- BaBiLi in No. 189, (10-10) facet, 7.3 Å thick: revTPSS ionization energy 2.7 eV
- AuPt in No. 123: DFT-r2SCAN (remark: doubtful) density of states within about 0.4 eV of the Fermi level 0.740 states/eV per atom
- GeSiO4 in I41md, Bi substituting for Ge, 1 in 6: SCAN (remark: doubtful: it includes the strain energy of another functional's geometry) substitution energy 6.4 eV
- CoGa3 in P42/mnm, (100) surface, 15.7 Å film: DFT (LDA) (remark: doubtful: it includes the strain energy of another functional's geometry) surface energy 1.8 J/m²
- O4SiTi in No. 65: DFT-PBE volume 9 Å³ per atom
- NbO4Y in No. 44: DFT-PBE volume 22 Å³ per atom; vs measured: NbO4Y (C2/c): volume = 12.22 Å³/atom (diffraction)
- CdHgTe3Zn in No. 44, (100) facet, 6.7 Å thick: DFT-r2SCAN calculated band gap 1.5 eV
- Al2Fe2Co in C2/m: DFT-PBE density of states within about 0.4 eV of the Fermi level 0.719 states/eV per atom, spin polarisation near the Fermi level -36.26 %, largest spin moment on one atom 2.240 μB
- B2CoNi3 in No. 42: DFT (LDA) (remark: doubtful: it includes the strain energy of another functional's geometry) formation energy -0.4 eV per atom
- FeB-type HfSi in Pnma, (100) surface, 10.2 Å film: rev-vdW-DF2 density of states within about 0.2 eV of the Fermi level 0.556 states/eV per atom
- wurtzite OZn in No. 186, (10-10) facet, 11.4 Å thick: PBEsol+D3(BJ) (remark: doubtful: it includes the strain energy of another functional's geometry) surface energy 1.2 J/m²
- K2NbO6Ta in No. 123: DFT (LDA) volume 12 Å³ per atom
- AgOPTh in No. 129, (100) facet, 9.9 Å thick: DFT-PBEsol surface energy 1.6 J/m²
- Mo2W in No. 69, (001) facet, 20.0 Å thick: DFT-PBEsol density of states within about 0.2 eV of the Fermi level 0.718 states/eV per atom
- C8Si7Sn in No. 216: DFT-r2SCAN shear modulus (Hill average) 176.5 GPa, Young's modulus (Hill average) 414.4 GPa, elastic constant C11 377.0 GPa, elastic constant C12 129.6 GPa, elastic constant C44 223.9 GPa, highest zone-centre vibration of the computed cell 857.5 cm⁻¹
- 2H-SnS2 in P-3m1: PBE0@PBE calculated band gap 2.8 eV; vs measured: band gap = 2.2 eV (298 K, direct)
- CHf4N3 in No. 12, (010) facet, 6.5 Å thick: DFT-PBE mean distance to the nearest neighbour 2.150 Å, distance between the film's outermost nuclei 4.908 Å, shortest distance between two atoms 2.099 Å
- Cl8HfZr in No. 3: vdW-DF-C09 (remark: doubtful) hole mass (harmonic mean over directions) 1.978 m_e
- InCrO2Cl2 in Pmm2, Sn substituting for Cr, 1 in 4: rev-vdW-DF2 substitution energy 1.0 eV
- Mo2S3Se5W2 in No. 156, Sc at the W position (ScW) (next to 6 Se), substituted fraction x = 1/6: PET-OMat-S+D3(BJ) (machine-learned potential) substitution energy -0.7 eV
- 4H-Ge in P63/mmc, (0001) surface, 20.0 Å film, hydrogen-capped: DFT-r2SCAN electron affinity 4.2 eV
- PdPtSi2 in No. 26: DFT-PBE (remark: doubtful: it includes the strain energy of another functional's geometry) formation energy -0.5 eV per atom
- moncheite (PtTe2), (10-10) facet, 3.5 Å thick: DFT-PBE electron affinity 3.9 eV
- Tl2Ga2Se3Te in P3m1, Mg substituting for Tl (next to 3 Te and 1 Tl), 25% Mg: PBE+D3(BJ) (remark: doubtful) net spin moment of the cell 0.226 μB, largest spin moment on one atom 0.063 μB
- InBi in P4/nmm, (100) surface, 4.9 Å film: DFT-PBEsol work function 4.1 eV
- Au4N3F3 in C2, (100) surface, 17.9 Å film: DFT-PBE mean distance to the nearest neighbour 2.014 Å, distance between the film's outermost nuclei 17.56 Å, shortest distance between two atoms 1.858 Å
- Ge7Si in No. 160: DFT-PBE lattice constant a 4.050 Å, lattice constant c 39.64 Å
- Cu, film, in (111) orientation,, ~10 Å thick, outermost Cu replaced by Ni: DFT-PBEsol work function 5.3 eV
- alpha-O5Ti3, (001) facet, 9.9 Å thick: DFT-PBE work function 3.0 eV
- In3O6Sc in No. 146, Ca at the Sc position (CaSc), substituted fraction x = 1/4: LAK (remark: doubtful: it includes the strain energy of another functional's geometry) substitution energy 4.4 eV
- AlCu2InO4 in No. 164, neutral antisite Al on the In sublattice (AlIn), 32 atoms per supercell: PBEsol0 calculated widest gap near the Fermi level 2.990 eV, calculated gap between filled and empty levels 2.990 eV
- Ge2MoSi2Ta in No. 38: DFT-PBE volume 15 Å³ per atom